Simulation summary

compound	space group	case	functional	calculated band gap [eV]	lab value
wurtzite cadmium(II) oxide	P63mc	(11-20) biaxial strain, ε = +1%	GGA-PBEsol	0.00	unstrained CdO (rocksalt, Fm-3m): band gap = 0.84 eV (300 K, indirect)
rock-salt barium selenide	-	-	HSE	2.92	band gap = 3.7 eV
CsCNSe	Pnma	-	PBE+D3(BJ)	3.78	-
TiTaSiGe	Pmmn	-	LAK	0.00	-
Cd3Bi2	Pn-3m	-	r²SCAN	0.00	-
Ge3SnI8	P3m1	-	HSE06@PBE	2.21	-
PbV2O6 (lead metavanadate)	C2/m	(001) biaxial strain, ε = +1%	HSE	3.33	unstrained PbV2O6 (Pnma): band gap = 2.6 eV
Cu2GeO4	I-42m	-	HSE	0.00	-
rhombohedral perovskite rubidium germanium iodide	-	-	mBJ	1.14	-
rubidium silver oxide RbAgO	I4/mmm	-	HSE06@PBE	2.89	-
TaVGe2Si2	Cm	-	GGA-PBEsol	0.00	-
hafnium titanium oxide HfTiO2	P321	-	LDA	0.00	-